First-principles data

At the PET-OMat-S (machine-learned potential) level, hexagonal Co5Al in P-62m (+2% equibiaxial strain in (0001), other strain components zero) shows an energy relative to the unstrained cell of 11.44 meV/atom and a mean in-plane stress, positive in tension of 7.840 GPa.

At the MACE-MPA-0 (machine-learned potential) level, Nb2Mo3 in R-3m shows an elastic constant C44 of 129.2 GPa, a Poisson's ratio (Hill average) of 0.351, a longitudinal speed of sound in a polycrystal of 6.427 km/s, a transverse speed of sound in a polycrystal of 3.080 km/s and an elastic Debye temperature of 404.2 K. When Nb0.4Mo0.6 (alloy, bcc, Im-3m) is measured, the Debye temperature is 429 K (calorimetric).

According to AM05, monoclinic Ag2CuSn2 in C2/m has a density of states within about 0.2 eV of the Fermi level of 0.331 states/eV per atom.

At the DFT-PBEsol level, orthorhombic LaRu2Ge in Cmcm shows a density of 8.911 g/cm³, a mean distance to the nearest neighbour of 2.578 Å, a lattice constant a of 4.331 Å, a lattice constant b of 16.59 Å, a lattice constant c of 4.292 Å and a mean distance from the Ge site to its 5 nearest neighbours of 2.467 Å.

At the PBEsol+DMFT level, tetragonal gadolinium copper oxide in I4/mmm (at 2 GPa) shows a largest lasting moment of a d shell in the paramagnet of 0.203 μB, a largest instantaneous moment of a d shell of 0.783 μB and a mass enhancement of the quasiparticles of 1.877.

At the rVV10 level, triclinic C6H12Cl2HgN4S3 in P-1 (remark: doubtful: the cell isn't fully relaxed) shows a mean electron mass of 1.77 m_e.

At the DFT-r2SCAN level, CaLaCo2Si4 in Amm2 shows a density of states within about 0.2 eV of the Fermi level of 0.569 states/eV per atom.

At the DFT-HSE06 level, tetragonal SnHgZn2S4 in I-42m shows a theoretical smallest direct gap of 2.226 eV.

According to DFT-HSE06, tetragonal Zr2SiGeO8 in I-4m2 has a theoretical band gap of 6.52 eV.

At the SevenNet-l3i5 (machine-learned potential) level, IrCuN4 in Cmmm shows a volume of 10.5 Å³/atom.

At the DFT-r2SCAN level, tetragonal dibarium titanate in I4/mmm shows a theoretical band gap of 2.21 eV.

At the DFT-r2SCAN level, orthorhombic Mg8SeTe7 in Fmm2 (+1.5% equibiaxial strain in (100), other strain components zero) shows a mean electron mass of 0.20 m_e.

According to DFT-PBEsol, tetragonal Au3Cd in I4/mmm (uniaxial strain ∥ [110]: +2%, transverse dimensions constant) has a density of states within about 0.2 eV of the Fermi level of 0.292 states/eV per atom, a mean Fermi velocity of 12.95 10⁵ m/s, an energy relative to the unstrained cell of 3.806 meV/atom and a uniaxial stress, positive in tension of 3.373 GPa.

At the DFT-r2SCAN level, BaSnO3 in Pm-3m (at 12 GPa) shows a shear modulus (Hill average) of 123.0 GPa, a Young's modulus (Hill average) of 309.7 GPa, an elastic constant C11 of 393.0 GPa, an elastic constant C12 of 125.0 GPa and an elastic constant C44 of 116.1 GPa. When BaSnO3 (Pm-3m) at ambient pressure is measured, the shear modulus is 99.9 GPa (polycrystal, 95% dense, ultrasonic pulse-echo). When BaSnO3 (cubic, Pm-3m) at ambient pressure is measured, the Young's modulus is 244 GPa (ceramic).

According to DFT-r2SCAN, tetragonal Y2CoNi4Sn3 in P-4m2 has a density of states within about 0.2 eV of the Fermi level of 0.685 states/eV per atom, a spin polarisation near the Fermi level of -12.49 % and a largest spin moment on one atom of 2.005 μB.

At the DFT-HSE06 level, Fe5Co2Sn in I4/mmm shows a net moment of 2.41 μB/atom.

At the PET-OMAD-S (machine-learned potential) level, trigonal Cd3SeTe2 in P-3m1 shows a shear modulus (Hill average) of 22.61 GPa, a Young's modulus (Hill average) of 59.65 GPa, a Poisson's ratio (Hill average) of 0.319, a longitudinal speed of sound in a polycrystal of 3.411 km/s, a transverse speed of sound in a polycrystal of 1.759 km/s and an elastic Debye temperature of 199.4 K.

According to AM05, rhombohedral Hf5C4O in R-3m (uniaxial strain ∥ [11-20]: -3%, transverse dimensions constant) has a density of states within about 0.2 eV of the Fermi level of 0.271 states/eV per atom.

At the DFT-HSE06 level, rhombohedral Ga3Al2P4As in R3m ((0001) plane strained biaxially by +0.5%) shows a volume of 21.0 Å³/atom.

At the TASK level, orthorhombic thallous fluoride in Pbcm shows a theoretical band gap of 4.44 eV.

According to DFT-PBEsol, hexagonal Ti4PbSb in P-6m2 has a volume of 18.0 Å³/atom.

According to SCAN+rVV10, Nb4Ir3Rh in Pmmm (remark: doubtful: it includes the strain energy of another functional's geometry) has an energy of formation of -0.64 eV/atom.

At the DFT (LDA) level, rhombohedral Ba2CoB2O6 in R-3m ((0001) plane strained biaxially by +1.2%) shows a spin polarisation near the Fermi level of -99.90 % and a largest spin moment on one atom of 2.517 μB.

According to r2SCAN+rVV10, VMnIrNi in Pmmm (remark: doubtful) has a net moment of 0.59 μB/atom.